DFT results

perovskite-type RbNbO₃ [Amm2, No. 38] by r2SCAN meta-GGA => computed Eg 2.81 eV
delafossite LaCuO₂ by r2SCAN+U+rVV10 => computed Eg 3.27 eV
Sn2ClF3 [P213] by HSE06 hybrid DFT => computed Eg 4.56 eV
Y₃In₅S₁₂ [P2/c, No. 13] by r2SCAN meta-GGA => computed Eg 0.75 eV
YbHgCl₂ [P3̄m1, No. 164], start: HSE06 by GW (G0W0 from HSE06) => computed Eg 2.72 eV
GeTcO₄ [P2₁/c, No. 14] by HSE06 hybrid DFT => computed Eg 2.52 eV
zircon-type ScVO₄ [I4₁/amd, No. 141] by DD-r2SCANH => computed Eg 4.89 eV [experiment: optical gap 3.49 eV (77 K, lowest band of the luminescence excitation spectrum)]
NdFeTe₃ [Pnma, No. 62] by HSE06+D3 (remark: 4f levels left out) => computed Eg 0.00 eV
spinel Y₂MgTe₄ by r2SCAN meta-GGA => computed Eg 1.06 eV
Cs₃SiSe₃ [C2/m, No. 12] by HSE06 hybrid DFT => computed Eg 3.16 eV
Sb4As2Te3 [P-1] by r2SCAN+rVV10 => computed Eg 0.00 eV
NiPd₂O₅ [Cc, No. 9] by r2SCAN+U => computed Eg 0.00 eV
Cs₂HgS₂ [Pbam, No. 55] by HSE06 hybrid DFT => computed Eg 3.29 eV
SbBSeS₃ [P2₁/c, No. 14] by r2SCAN meta-GGA => computed Eg 1.50 eV
AgSbO₃ [Pn3̄, No. 201] by HSE06 hybrid DFT => computed Eg 1.95 eV [experiment: AgSbO3 (R-3): optical gap 2.5 eV (at room temperature, by spectroscopic ellipsometry, on a pressed pellet)]
Al₂VSe₄ [P3̄m1, No. 164] by HSE06 hybrid DFT => computed Eg 1.66 eV
BaSbF₅ [Pbcm, No. 57] by HSE06 hybrid DFT => computed Eg 6.12 eV
CsEuYF₇ [Cm, No. 8] by HSE06 hybrid DFT => computed Eg 5.08 eV
PdZrF₈ [P2₁/c, No. 14] by r2SCAN+rVV10 => computed Eg 1.37 eV
K₅Ag₆TbCu₂F₃₂ [P2, No. 3] by an optimally tuned hybrid (remark: 4f levels left out) => computed Eg 6.26 eV
FeRhGe [P6̄2m, No. 189] by r2SCAN meta-GGA => computed Eg 0.00 eV
BaPbLa₂Ni₂Ru₂O₁₂ [R3̄, No. 148] by HSE06 hybrid DFT => computed Eg 1.70 eV
KInTe₂ [I4/mcm, No. 140] by r2SCAN+rVV10 => computed Eg 1.31 eV
Rb₄Ag₄BrF₁₅ [Cm, No. 8] by HSE06 hybrid DFT => computed Eg 2.56 eV